Calculated properties

SevenNet-0 (machine-learned potential) gives HfZr2PtAu2Al3 in Amm2 a B0 of 131 GPa.

PET-MAD-S 1.6 (machine-learned potential) gives Zr5W2 in #166 (remark: doubtful: the cells may differ in a second way, such as a distortion that only some of them made, so their differences needn't come from the stated change) a B0 of 100 GPa.

PET-OMat-S (machine-learned potential) predicts that Lu2CoCuO6 in #148 has a B0 of 120 GPa.

MACE-MPA-0 (machine-learned potential) gives In3AsS3 in #8 a B0 of 29 GPa.

SevenNet-0 (machine-learned potential) gives CaLuSeS in #99 a B0 of 69 GPa.

DFT (r2SCAN) gives TaSn2 in #180 a B0 of 128 GPa.

DFT (r2SCAN) predicts that Pt4Co4Ga in I4/mmm has a B0 of 208 GPa.

PET-OMat-S (machine-learned potential) predicts that Ni5BiIn9 in #157 has a B0 of 68 GPa.

PET-OMat-S (machine-learned potential) gives Fe2Ru9Cu in #123 a B0 of 237 GPa.

PET-MAD-S 1.6 (machine-learned potential) predicts that ordered Ta0.25Nb0.75As0.25P0.75 in #8 has a B0 of 166 GPa.

PET-OMat-S (machine-learned potential) predicts that CrPt4RhP in #123 has a B0 of 192 GPa.

PET-OMat-S (machine-learned potential) predicts that LaLuN2 in #123 has a B0 of 138 GPa.

DFT-PBEsol predicts that La3Rh2NiSn3 in #189 has a B0 of 101 GPa.

SevenNet-l3i5 (machine-learned potential) predicts that Rh3Al4 in #166 has a B0 of 158 GPa.

DFT (r2SCAN) gives NiAs-type niobium(II) sulfide a B0 of 187 GPa.

vdW-DF3-opt2 gives B1 indium mononitride (at a pressure of 1 GPa) a B0 of 169 GPa. Experiment gives InN (Fm-3m) at ambient pressure a bulk modulus of 170 GPa.

hybrid DFT (HSE06) predicts that ordered Na0.5Li0.5VS2 in #164 has a B0 of 87 GPa.

MACE-MPA-0 (machine-learned potential) predicts that Ni7Mg in #225 has a B0 of 161 GPa.

DFT-PBEsol gives Ba2CoLiN in #123 a B0 of 51 GPa.

PET-OMat-S (machine-learned potential) predicts that Mg2MnSe3 in #44 has a B0 of 45 GPa.

SevenNet-l3i5 (machine-learned potential) predicts that Ru2IrO6 in P-3m1 has a B0 of 273 GPa.

PET-OMat-S (machine-learned potential) gives Mg2Ir2Ga3 in #12 a B0 of 89 GPa.

DFT (r2SCAN) predicts that Ba2Pd2Ag in #15 has a B0 of 47 GPa.

PET-MAD-S 1.6 (machine-learned potential) gives Al3P2As in P3m1 a B0 of 75 GPa.